Calculated properties

HSE06 predicts that Cd$_2$HgZnTe$_4$ in #25 has a theoretical bandgap of 1.1 eV.
r2SCAN gives PrAuPb in P63mc (remark: doubtful: the cell isn't fully relaxed) a magnetic moment per atom of 0.7 μB per atom.
PET-OMAD-S (machine-learned potential) predicts that HfNi$_2$Si$_2$ in #69 has a bulk modulus B of 176 GPa.
LDA gives Zn$_3$InGaS$_6$ in #160 an electron effective mass m* of 0.18 m0.
SOGGA gives LiBa$_2$RuO$_6$ in #225 a bulk modulus B of 100 GPa.
rVV10 gives ordered HfS$_{1.5}$Te$_{0.5}$ in #156 a C$_{33}$ of 39.77 GPa, a C$_{44}$ of 6.45 GPa and a ν (Hill average) of 0.275.
rVV10 predicts that Mo$_2$W$_2$Se$_7$S in #8 (-0.5% uniaxial deformation along [001]) has a strain energy per atom of 0.268 meV per atom and a uniaxial normal stress (compression negative) of -0.817 GPa.
HSE12 predicts that Ga$_6$AlP$_5$As$_2$ in #160 (constrained to the In$_6$AlP$_5$As$_2$ lattice) has a theoretical bandgap of 0.9 eV.
mBEEF gives Pt$_5$In in #189 (biaxially strained by -0.8% in the (0001) plane) an average volume per atom of 15 Å^3/atom.
PBEsol predicts that Sc$_2$ZrIn in #25 (remark: without LO-TO splitting) has a top zone-centre optical mode of 235 cm⁻¹.
r2SCAN predicts that CoPt3 in C2/m has a unit-cell edge length a of 9.088 Å, a b of 2.743 Å, a unit-cell parameter c of 4.727 Å, a ρ of 18.47 g/cm3, a mean nearest-neighbour distance of 2.696 Å and a β (conventional cell) of 100.6 deg.
optB88-vdW predicts that Nb$_2$Te in #129 has a theoretical bandgap of 0.0 eV.
PBEsol gives Mg$_6$TiO$_8$ in #225 (-0.75% uniaxial deformation along [001]) a min. optical phonon freq. at Γ (imag. as negative) of 191.3 cm⁻¹.
r2SCAN0 predicts that Ti$_2$Ge$_5$C$_7$ in #160 (biaxially strained by -1.2% in the (0001) plane) has a theoretical bandgap of 2.1 eV.
HSE06 gives Na2HgSnCl6 in R3 an electron effective mass m* of 0.71 m0.
r2SCAN gives Ga5N4Sb in Cm an average volume per atom of 14 Å^3/atom.
r2SCAN predicts that NiAgCu$_2$ in #119 has a unit-cell edge length a of 3.706 Å, a unit-cell parameter c of 7.338 Å, a ρ of 9.678 g/cm3 and a mean nearest-neighbour distance of 2.607 Å.
Experimentally, OsB2 (Pmmn) at ambient pressure has a volume of 9.14 Å³/atom (diffraction). LDA gives orthorhombic OsB$_2$ (at 3 GPa) an average volume per atom of 9 Å^3/atom.
vdW-DF2 gives Bi2SSeTe in P21/m a directionally averaged hole effective mass (harmonic mean) of 0.275 m0.
PBEsol gives Fe$_3$GaSn$_2$ in #191 an average volume per atom of 16 Å^3/atom.
r2SCAN gives Ba$_2$Zn$_2$O$_2$SeTe in #156 (remark: without LO-TO splitting) a top zone-centre optical mode of 584 cm⁻¹.
revM06 predicts that ordered Mg$_{0.4}$Zn$_{0.6}$S in #160 has a theoretical minimum direct band gap of 5.120 eV.
r2SCAN gives Mn$_2$CoB$_2$ in #65 a min. optical phonon freq. at Γ (imag. as negative) of 238.7 cm⁻¹.
HSE06 gives FrCsRb2Pt2H4 in Amm2 an average volume per atom of 26 Å^3/atom.
MACE-MPA-0 (machine-learned potential) gives AlInO$_3$ in #194 (remark: without LO-TO splitting) a top zone-centre optical mode of 731 cm⁻¹.
HSE06 gives Ti$_3$C$_2$ in #164 (constrained to the Zr$_3$C$_2$ lattice) a theoretical bandgap of 0.0 eV.
r2SCAN gives Cd$_2$Hg$_2$ZnSe$_5$ in #8 (biaxially strained by +0.75% in the (001) plane) a strain energy per atom of 0.575 meV per atom and an avg. in-plane stress (+ = tension) of 0.442 GPa.
r2SCAN predicts that LiCaCoH6 in F-43m (+2% biaxial strain in the (110) plane, other dimensions held) has an ε(0) of 14.
PET-MAD-S 1.6+D3(BJ) (machine-learned potential) gives Rb5AuI4 in I4/mmm a C$_{44}$ of 2.91 GPa, a ν (Hill average) of 0.268, a polycrystalline P-wave velocity of 2.210 km s⁻¹, a S-wave velocity of the polycrystalline material of 1.244 km s⁻¹ and a Debye temperature from elastic constants of 113.9 K.
r2SCAN predicts that Y$_3$CoAl$_3$Sn$_2$ in #189 has a N(E) within ~0.2 eV of E$_F$ of 0.327 states/eV per atom.
r2SCAN+D3(BJ) predicts that B$_2$Al$_2$PAs$_3$ in #8 has a theoretical bandgap of 0.7 eV.
HSE06 gives CsAuF$_6$ in #166 (biaxially strained by -1% in the (0001) plane) a unit-cell edge length a of 8.101 Å, a unit-cell parameter c of 8.231 Å, a ρ of 4.727 g/cm3, a mean nearest-neighbour distance of 2.053 Å, a shortest Au–neighbor distance in the first coordination shell of 1.895 Å and a longest Au bond length in the first coordination shell of 1.895 Å.